At the DFT (r2SCAN) level, PtSi (space group P63/mmc) shows a density of 11.70 g/cm³, a mean distance to the nearest neighbour of 2.521 Å, a lattice constant a of 3.716 Å, a lattice constant c of 5.299 Å and a shortest distance from Pt to another atom of 2.521 Å. Measurements on PtSi (Pnma) find a density of 12.4 g/cm³ (300 K).
At the DFT (PBEsol) level, γ′-TiCo3 shows a density of 8.381 g/cm³, a mean distance to the nearest neighbour of 2.506 Å, a lattice constant a of 3.544 Å and a mean distance from the Co site to its 12 nearest neighbours of 2.506 Å. When it is measured, a = 3.614 Å (diffraction).
At the DFT (PBEsol) level, Ga2SbPAs2 (space group I-4m2) shows a density of 4.938 g/cm³, a mean distance to the nearest neighbour of 2.473 Å, a lattice constant a of 3.988 Å, a lattice constant c of 18.70 Å and a mean distance from the Sb site to its 4 nearest neighbours of 2.783 Å.
According to DFT (PBE), Hf3Mo2N5 (space group Immm) has a density of 11.90 g/cm³, a mean distance to the nearest neighbour of 2.215 Å, a lattice constant a of 3.123 Å, a lattice constant b of 4.434 Å, a lattice constant c of 16.07 Å and a mean distance from the Mo site to its 6 nearest neighbours of 2.255 Å.
According to DFT (PBE), TlYS2 (space group R-3m) has a density of 5.620 g/cm³, a mean distance to the nearest neighbour of 2.882 Å, a lattice constant a of 4.029 Å, a lattice constant c of 22.53 Å and a mean distance from the Tl site to its 6 nearest neighbours of 3.251 Å. When it is measured, a = 4.04, c = 22.47 Å (alpha-NaFeO2 type).
According to DFT (LDA), BeMg3Hg3S7 (space group R3m) has a density of 4.897 g/cm³, a mean distance to the nearest neighbour of 2.374 Å, a lattice constant a of 3.946 Å, a lattice constant c of 68.51 Å and a mean distance from the Mg site to its 4 nearest neighbours of 2.417 Å.
At the DFT (PBE) level, L10 FePt (space group P4/mmm) shows a density of 14.89 g/cm³, a mean distance to the nearest neighbour of 2.695 Å, a lattice constant a of 2.726 Å, a lattice constant c of 3.767 Å and a mean distance from the Pt site to its 12 nearest neighbours of 2.705 Å. In the lab, it shows a = 2.72, c = 3.72 Å (tetragonal, primitive tetragonal cell, X-ray powder diffraction). In the lab, FePt (tetraferroplatinum, P4/mmm) shows a density of 15.07 g/cm³.
According to DFT (PBEsol), ZrMo7Si8 (space group Pmmm) has a density of 7.071 g/cm³, a mean distance to the nearest neighbour of 2.515 Å, a lattice constant a of 4.546 Å, a lattice constant b of 6.554 Å, a lattice constant c of 7.784 Å and a mean distance from the Mo site to its 12 nearest neighbours of 2.774 Å.
According to PBE+D3(BJ), HfSe2 (space group Fm-3m) has a density of 8.155 g/cm³, a mean distance to the nearest neighbour of 2.812 Å, a lattice constant a of 6.495 Å and a shortest distance from Hf to another atom of 2.812 Å. Experimentally, HfSe2 (P-3m1) has a density of 7.46 g/cm³.
At the DFT (PBE) level, ScTaO4 (space group Cmmm) shows a density of 6.601 g/cm³, a mean distance to the nearest neighbour of 2.013 Å, a lattice constant a of 6.712 Å, a lattice constant b of 6.931 Å, a lattice constant c of 3.135 Å and a mean distance from the Ta site to its 6 nearest neighbours of 2.013 Å.
According to DFT (PBE), layered perovskite Li2SrTa2O7 (space group I4/mmm) has a density of 6.539 g/cm³, a mean distance to the nearest neighbour of 2.049 Å, a lattice constant a of 3.974 Å, a lattice constant c of 18.50 Å and a mean distance from the O site to its first shell of neighbours of 2.032 Å. As measured, Li2SrTa2O7 (I4/mmm) has a = 3.95, c = 18.2 Å (diffraction).
According to DFT (PBE), Ba2SrNb3O9 (space group P-3m1) has a density of 6.274 g/cm³, a mean distance to the nearest neighbour of 2.220 Å, a lattice constant a of 5.810 Å, a lattice constant c of 7.107 Å and a mean distance from the Nb site to its 6 nearest neighbours of 2.053 Å.
According to DFT (PBEsol), Ni3Pt (space group R-3m) has a density of 12.96 g/cm³, a mean distance to the nearest neighbour of 2.472 Å, a lattice constant a of 2.599 Å, a lattice constant c of 24.39 Å and a mean distance from the Pt site to its 12 nearest neighbours of 2.612 Å.
According to rVV10, 1T-Sc2CCl2 (space group P-3m1) has a density of 3.140 g/cm³, a mean distance to the nearest neighbour of 2.448 Å, a lattice constant a of 3.451 Å, a lattice constant c of 8.859 Å and a mean distance from the Sc site to its 3 nearest neighbours of 2.344 Å. When Sc2CCl2 (P-3m1) is measured, a = 3.4, c = 8.858 Å (Ta2S2C type, X-ray diffraction).
According to DFT (PBEsol), ordered Sb2Se0.5S2.5 (space group P21/m) has a density of 5.008 g/cm³, a mean distance to the nearest neighbour of 2.546 Å, a lattice constant a of 10.94 Å, a lattice constant b of 3.853 Å, a lattice constant c of 11.43 Å and a β of the conventional cell of 90.54 °.
According to DFT (PBE), LuYAl2O6 (space group Pmma) (Pmma order with 33% unlike pairs) has a density of 6.742 g/cm³, a mean distance to the nearest neighbour of 1.959 Å, a lattice constant a of 5.219 Å, a lattice constant b of 7.483 Å and a lattice constant c of 5.220 Å.
According to DFT (PBEsol), HfZr2Se6 (space group P-3m1) has a density of 6.805 g/cm³, a mean distance to the nearest neighbour of 2.762 Å, a lattice constant a of 4.332 Å, a lattice constant c of 12.54 Å and a mean distance from the Se site to its 4 nearest neighbours of 2.823 Å.
According to DFT (PBEsol), Cs2CuAsBr6 (space group P4/mmm) has a density of 4.946 g/cm³, a mean distance to the nearest neighbour of 2.832 Å, a lattice constant a of 5.251 Å, a lattice constant c of 10.76 Å and a mean distance from the As site to its 6 nearest neighbours of 2.634 Å.
At the DFT (PBE) level, ordered Mg0.5Cd0.5Ga2O4 (space group F-43m) (-2% biaxial strain in the (001) plane) shows a density of 5.728 g/cm³, a mean distance to the nearest neighbour of 2.016 Å, a shortest distance from Mg to its first shell of neighbours of 2.026 Å, a longest distance from Mg to its first shell of neighbours of 2.026 Å and a strain normal to the (001) plane of 2.634 %.
According to DFT (PBEsol), Zn2SSe (space group P-4m2) has a density of 4.830 g/cm³, a mean distance to the nearest neighbour of 2.361 Å, a lattice constant a of 3.888 Å, a lattice constant c of 5.499 Å and a mean distance from the Zn site to its 4 nearest neighbours of 2.382 Å.
According to DFT (r2SCAN), HfNb3N4 (space group Pmm2) has a density of 9.815 g/cm³ and a mean distance to the nearest neighbour of 2.211 Å.
According to DFT (PBEsol), Sn5Si2C (space group P3m1) has a density of 5.290 g/cm³, a mean distance to the nearest neighbour of 2.477 Å, a lattice constant a of 4.125 Å, a lattice constant c of 14.10 Å and a mean distance from the Sn site to its first shell of neighbours of 2.690 Å.
According to PBE+D3(BJ), Sn2VSe3Te3 (space group P3m1) has a density of 6.557 g/cm³, a mean distance to the nearest neighbour of 2.739 Å, a lattice constant a of 3.829 Å, a lattice constant c of 18.11 Å and a mean distance from the Sn site to its 6 nearest neighbours of 2.841 Å.
At the DFT (r2SCAN) level, ordered Mg0.5Zn0.5O (space group P4/mmm) shows a density of 5.301 g/cm³ and a mean distance to the nearest neighbour of 2.118 Å.
At the DFT (PBE) level, SnSi7 (space group P-43m) (+1% biaxial strain in the (001) plane) shows a density of 2.927 g/cm³, a mean distance to the nearest neighbour of 2.422 Å, a shortest distance from Sn to its first shell of neighbours of 2.556 Å, a longest distance from Sn to its first shell of neighbours of 2.556 Å and a strain normal to the (001) plane of -0.771 %.
At the DFT (LDA) level, RuTiV2O8 (space group Imm2) shows a density of 5.392 g/cm³, a mean distance to the nearest neighbour of 1.837 Å, a lattice constant a of 6.425 Å, a lattice constant b of 6.484 Å, a lattice constant c of 5.601 Å and a mean distance from the Ru site to its 6 nearest neighbours of 1.958 Å.
At the DFT (PBE) level, LiPt (space group Pm-3m) shows a density of 13.08 g/cm³, a mean distance to the nearest neighbour of 2.554 Å, a lattice constant a of 2.949 Å and a mean distance from the Pt site to its 8 nearest neighbours of 2.554 Å.
According to DFT (PBEsol), TlKAs2F12 (space group P-1) has a density of 4.253 g/cm³, a mean distance to the nearest neighbour of 1.903 Å, a lattice constant a of 4.998 Å, a lattice constant b of 5.001 Å, a lattice constant c of 10.03 Å and a mean distance from the Tl site to its 12 nearest neighbours of 3.027 Å.
According to rev-vdW-DF2, ordered Sn0.25Si0.75C (space group Pmm2) has a density of 3.486 g/cm³, a mean distance to the nearest neighbour of 1.738 Å, a lattice constant a of 3.229 Å, a lattice constant b of 6.462 Å, a lattice constant c of 5.730 Å and a mean distance from the Sn site to its 3 nearest neighbours of 2.008 Å.
According to DFT (PBEsol), GeC3O8 (space group C2) has a density of 3.688 g/cm³, a mean distance to the nearest neighbour of 1.408 Å, a lattice constant a of 5.909 Å, a lattice constant b of 5.899 Å, a lattice constant c of 6.114 Å and a β of the conventional cell of 90.24 °.
At the DFT (PBEsol) level, Heusler FeCo2In (+3% biaxial strain in the (001) plane) shows a density of 9.205 g/cm³, a mean distance to the nearest neighbour of 2.569 Å, a shortest distance from In to its first shell of neighbours of 2.569 Å, a longest distance from In to its first shell of neighbours of 2.569 Å and a strain normal to the (001) plane of -3.593 %.
At the PBE+D3(BJ) level, CoNbS4 (space group P-6m2) shows a density of 4.528 g/cm³, a mean distance to the nearest neighbour of 2.353 Å, a lattice constant a of 3.270 Å, a lattice constant c of 11.09 Å and a mean distance from the Co site to its 6 nearest neighbours of 2.246 Å.